1. ceria (CeO2) (Fm-3m), (111) surface, 12.5 Å film: optB88-vdW IP 6.4 eV [lab value: CeO2 (Fm-3m): ionisation energy 7.7 eV (film, (111) face, photoelectron spectroscopy)]